| Compound | Symmetry | experiment | Theory | Remark | Average volume per atom [A^3/atom] |
|---|---|---|---|---|---|
| B1 CsF | - | volume 27.11 Å³/atom (diffraction) | DFT (PBEsol) | - | 26 |
| tetragonal Hf2ZrTiO8 | I-42m, No. 121 | - | PET-OMat-S (machine-learned potential) | - | 11 |
| monoclinic Zr2TaTiSi8 | Cm, No. 8 | - | MACE-MPA-0 (machine-learned potential) | - | 16 |
| tetragonal In2PN | P-4m2, No. 115 | - | r2SCAN meta-GGA | - | 20 |
| orthorhombic TaGa2Ag | Fmmm, No. 69 | - | DFT (PBE) | - | 17 |
| tetragonal LaOI | P4/nmm, No. 129 | volume 26.12 Å³/atom (diffraction) | SevenNet-l3i5+D3(BJ) (machine-learned potential) | - | 26 |
| Ca2MgNi3H9 | P-3m1 | - | MACE-MPA-0 (machine-learned potential) | - | 8 |
| orthorhombic CsRbSe3 | Cmc2_1, No. 36 | - | DFT (PBEsol) | - | 34 |
| InGa3As4 | Cm | - | PET-MAD-S 1.6 (machine-learned potential) | - | 24 |
| Si6C3Sn2Ge | Cm | - | MACE-MPA-0 (machine-learned potential) | - | 17 |
| tetragonal Sn2AsP | P4/mmm, No. 123 | - | PET-OMAD-S (machine-learned potential) | - | 22 |
| bcc Ta | - | volume 18.06 Å³/atom (diffraction) | PET-MAD-S 1.6 (machine-learned potential) | - | 18 |
| rhombohedral PtCu4 | R-3m, No. 166 | - | DFT-LDA | - | 12 |
| trigonal Ta3NbS8 | P-3m1, No. 164 | - | r2SCAN+D3(BJ) | - | 19 |
| triclinic In4YGaAl6N12 | P1, No. 1 | - | DFT (PBEsol) | - | 13 |
| β-HgS | F-43m | volume 25.05 Å³/atom (diffraction) | DFT-LDA | - | 25 |
| tetragonal HfSnO4 | I4_1/amd, No. 141 | - | MACE-MPA-0+D3(BJ) (machine-learned potential) | - | 13 |
| Li2BaSi | Pmmn | volume 25.00 Å³/atom (diffraction) | DFT (PBE) | - | 25 |
| trigonal SrCdSnH2 | P3m1, No. 156 | - | RPBE | - | 21 |
| β-Sn | I4_1/amd, No. 141 | volume 27.05 Å³/atom (diffraction) | DFT (PBE) | - | 28 |
| AlGaAs2 | Cm | - | DFT (PBEsol) | doubtful | 23 |
| Pb2Si4C5Ge | Cm | - | DFT-LDA | doubtful: a reported test of magnetic order or of stability may not show what is said of it | 17 |
| MgZn3Ge2Si2N8 | P1 | - | DFT (PBE) | - | 11 |
| monoclinic Ba2PbZn3O6 | C2, No. 5 | - | MACE-MPA-0 (machine-learned potential) | - | 17 |